Computed values

We ran PBEsol on MoK3Te4 in No. 217 and found that its average volume per atom is 36.4 Å^3/atom. We ran PBEsol on AgCo4Ta3 in No. 156 and found that its average volume per atom is 14.1 Å^3/atom. When ordered Hf0.5Ti0.5Pd2 in No. 51 is calculated with PBEsol, the average volume per atom is 15.6 Å^3/atom. When CHN5O3 in No. 9 is calculated with HSE06+D3, the average volume per atom is 11.3 Å^3/atom. As measured, it has a volume of 11.22 Å³/atom (173 K, diffraction).